B2 ruthenium monoaluminide (Pm-3m) | BLYP | volume: 14 Å³ per atom; vs experiment: volume = 13.39 Å³/atom (diffraction)
Sn5Si7 (Cm), +2% isotropic strain within the (001) plane | r²SCAN | longest distance from Si to its first shell of neighbours: 2.654 Å | strain normal to the (001) plane: -0.899 %
Ti3VSi3Ge (Pm) | PBE | density of states within about 0.2 eV of the Fermi level: 0.624 states/eV per atom
RbLiSO4 (lithium rubidium sulphate) (P63) | PBE | computed band gap: 5.3 eV
InGaAl2N4 (P-42m) | LDA | volume: 12 Å³ per atom
MgCdZn2S4 (Amm2) | r²SCAN | formation energy: -1.1 eV per atom
Ti2AgAl (P4/mmm) | PET-OMat-S (machine-learned potential) | elastic constant C44: 77.69 GPa | Poisson's ratio (Hill average): 0.298 | longitudinal speed of sound in a polycrystal: 5.489 km/s | transverse speed of sound in a polycrystal: 2.944 km/s | elastic Debye temperature: 383.4 K
PtMgO2 (R-3m) | SevenNet-l3i5 (machine-learned potential) | lowest optical phonon at the zone centre (negative if imaginary): 114.7 cm⁻¹
Ge3Sn2SiN8 (Pm), +1% strain applied along the [100] axis | HSE06@PBE | computed band gap: 2.8 eV
Ag2CoSnO4 (C2/m), (001)-layered antiferromagnetic order | PW91+U | magnetic moment: 0.0 μB per atom
CuFeCoAu (Pmm2), -1.6% isotropic strain within the (001) plane | PBE | longest distance from Au to its first shell of neighbours: 3.141 Å | strain normal to the (001) plane: 3.226 %
γ′-Fe4C (Pm-3m), ferromagnetic order | revPBE | density of states within about 0.4 eV of the Fermi level: 0.987 states/eV per atom | spin polarisation near the Fermi level: -50.13 % | largest spin moment on one atom: 2.980 μB
CoAg (R-3m), spin-restricted | WC | energy relative to the ferromagnetic start: 330.1 meV per Co atom
Pb2GeSn (P3m1) | r²SCAN | density of states within about 0.2 eV of the Fermi level: 0.183 states/eV per atom
tetragonal scheelite bismuth vanadium tetraoxide, initial structure: I41/a | PBE | volume: 13 Å³ per atom; vs experiment: BiVO4 (Pbcn): volume = 13.46 Å³/atom (diffraction)
Ta4Nb2N3 (Cm), +1% isotropic strain within the (001) plane | r²SCAN | volume: 14 Å³ per atom